{"compound": "Ag3Sn4", "space_group": "R-3m", "method": "WC", "volume [Å³ per atom]": 23.8}
{"compound": "TaSn", "space_group": "I4/mmm", "method": "SevenNet-l3i5 (machine-learned potential)", "remark": "doubtful: it relaxed to a cell whose proportions differ from the given one's by over 8%", "volume [Å³ per atom]": 23.0}
{"compound": "Mg2Hg4SeS5", "space_group": "Cm", "method": "r2SCAN", "volume [Å³ per atom]": 25.4}
{"compound": "MgPb4Se2S3", "space_group": "Imm2", "method": "r2SCAN", "volume [Å³ per atom]": 26.2}
{"compound": "BiSI", "space_group": "P3m1", "observed": "BiSI (Pnma): volume = 29.62 Å³/atom (diffraction)", "method": "rVV10", "volume [Å³ per atom]": 33.3}
{"compound": "BiYO3", "space_group": "R-3", "method": "LDA", "volume [Å³ per atom]": 14.8}
{"compound": "Hf3Sc5In", "space_group": "Imm2", "method": "r2SCAN", "volume [Å³ per atom]": 23.1}
{"compound": "Hg3SSe2", "space_group": "Cc", "method": "MACE-MPA-0 (machine-learned potential)", "volume [Å³ per atom]": 29.7}
{"compound": "β-BeO", "system": "-1.2% (100) biaxial strain", "observed": "unstrained BeO (P42/mnm): volume = 6.97 Å³/atom (diffraction)", "method": "PBEsol+D3(BJ)", "volume [Å³ per atom]": 6.9}
{"compound": "Mg2Pb3S5", "space_group": "R-3m", "system": "+2% axial strain in the [1-100] direction", "method": "MACE-MPA-0 (machine-learned potential)", "volume [Å³ per atom]": 23.4}
{"compound": "ordered Ge0.5Si0.5S2", "space_group": "I-4", "method": "r2SCAN", "volume [Å³ per atom]": 23.2}
{"compound": "ordered PbS0.75Se0.25", "space_group": "R3m", "method": "r2SCAN", "remark": "doubtful: the cells may differ in a second way, such as a distortion that only some of them made, so their differences needn't come from the stated change", "volume [Å³ per atom]": 29.7}
{"compound": "TlInCl2F4", "space_group": "C2/m", "method": "r2SCAN", "volume [Å³ per atom]": 18.1}
{"compound": "AgHg2GaTe4", "space_group": "I-42m", "method": "LDA", "volume [Å³ per atom]": 31.6}
{"compound": "RbLuO2", "space_group": "P6_3/mmc", "observed": "RbLuO2 (R-3m): volume = 15.98 Å³/atom (diffraction)", "method": "PBEsol", "volume [Å³ per atom]": 15.9}
{"compound": "Th4N4I3Br", "space_group": "I4mm", "method": "r2SCAN", "volume [Å³ per atom]": 26.8}